At the MACE-MPA-0 (machine-learned potential) level, rock-salt indium nitride (Fm3̄m, No. 225) (applied [110]–[001] shear of +2.25%) (remark: without LO-TO splitting) shows a maximum zone-center phonon frequency (no LO-TO splitting) of 213 cm-1. Experiment gives InN (F-43m) a highest zone-centre phonon of 457 cm⁻¹ (film, Raman scattering).
At the r²SCAN level, In3AlP2As2 (Cmm2) (remark: without LO-TO splitting) shows a maximum zone-center phonon frequency (no LO-TO splitting) of 385 cm-1.
At the HSE06 level, hexagonal Zr₂Te (P6₃/mmc, No. 194) (lattice parameters set to Zr₂Se values) (remark: without LO-TO splitting) shows a maximum zone-center phonon frequency (no LO-TO splitting) of 296 cm-1.
According to PBEsol, trigonal In₆P₃AsSb₂ (P3m1, No. 156) (uniaxial [11̄00] strain of -1.5%, laterally clamped) (remark: without LO-TO splitting) has a maximum zone-center phonon frequency (no LO-TO splitting) of 316 cm-1.
According to rVV10, TeOF2 (P1) (remark: without LO-TO splitting) has a maximum zone-center phonon frequency (no LO-TO splitting) of 707 cm-1.
According to r²SCAN, orthorhombic YGe₃ (Cmcm, No. 63) (under biaxial strain of +0.8% in the (010) plane) (remark: without LO-TO splitting) has a maximum zone-center phonon frequency (no LO-TO splitting) of 258 cm-1.
At the PBEsol level, orthorhombic Na₄AgI₅ (Immm, No. 71) (remark: without LO-TO splitting) shows a maximum zone-center phonon frequency (no LO-TO splitting) of 165 cm-1.
According to LDA, rhombohedral GeSb₂Se₄ (R3̄m, No. 166) (remark: without LO-TO splitting) has a maximum zone-center phonon frequency (no LO-TO splitting) of 210 cm-1.
At the HSE12 level, IrRu (Pm-3m) (remark: doubtful; without LO-TO splitting) shows a maximum zone-center phonon frequency (no LO-TO splitting) of 144 cm-1.
At the PBEsol level, monoclinic gadolinium pyrosilicate (C2/m, No. 12) (biaxially strained by +1.5% in the (100) plane, cell otherwise fixed) (remark: without LO-TO splitting) shows a maximum zone-center phonon frequency (no LO-TO splitting) of 1031 cm-1.
At the r²SCAN+D3(BJ) level, 3R-molybdenum disulfide (R3m, No. 160) (-1.5% uniaxial strain parallel to [112̄0]) (remark: without LO-TO splitting) shows a maximum zone-center phonon frequency (no LO-TO splitting) of 474 cm-1. In the lab, unstrained MoS2 (P63/mmc) shows a highest zone-centre phonon of 470 cm⁻¹ (300 K, infrared reflectivity).
According to HSE06, orthorhombic Nb₅Ag (Cmmm, No. 65) (uniaxial [100] strain of +3%, laterally clamped) (remark: without LO-TO splitting) has a maximum zone-center phonon frequency (no LO-TO splitting) of 236 cm-1.
At the r²SCAN level, tetragonal AlBP₂ (P4̄m2, No. 115) (under biaxial strain of +1% in the (001) plane) (remark: without LO-TO splitting) shows a maximum zone-center phonon frequency (no LO-TO splitting) of 665 cm-1.
According to PBEsol, rhombohedral In₄Al₄NAs₇ (R3m, No. 160) (under an applied pressure of 2 GPa) (remark: without LO-TO splitting) has a maximum zone-center phonon frequency (no LO-TO splitting) of 698 cm-1.
According to PBEsol, orthorhombic RbBa₂TaO₅ (Immm, No. 71) (remark: without LO-TO splitting) has a maximum zone-center phonon frequency (no LO-TO splitting) of 671 cm-1.
At the PBEsol level, orthorhombic Mo₂RuNi (Cmmm, No. 65) (remark: without LO-TO splitting) shows a maximum zone-center phonon frequency (no LO-TO splitting) of 244 cm-1.